Formula, Space group, Method, Volume [Å³/atom], lab value
aluminum diboride, "R3m, No. 160", DFT-PBE, 9.4, -
alpha-MnC₂O₄·2H₂O, -, r2SCAN+U+rVV10, 9.3, volume 9.98 Å³/atom (diffraction)
Sr2SeCl2, P-3m1, DFT-PBE, 32.2, -
Au₃IrI₆, "R3̄, No. 148", r2SCAN+D4, 32.3, -
Cs₂TlGdO₄, "R3̄m, No. 166", DFT (r2SCAN), 18.7, -
RbBa₄Sb₃O, "I4/mcm, No. 140", r2SCAN+rVV10, 36.7, -
K₂AgCuO₄, "Cmmm, No. 65", r2SCAN+rVV10, 14.5, -
Cs₅Ag₂F₈, "C2/m, No. 12", DFT-PBE, 28.2, -
ordered Mg₀.₈Zn₀.₂O, "I4/m, No. 87", DFT (r2SCAN), 9.4, -
Be₂Al₂O₅, "C2/m, No. 12", r2SCAN0, 7.7, -
NaBa₂ReH₆, "Fm3̄m, No. 225", DFT (r2SCAN), 13.7, -
sodium bromate, "P2₁3, No. 198", DFT (r2SCAN), 14.8, volume 15.09 Å³/atom (diffraction)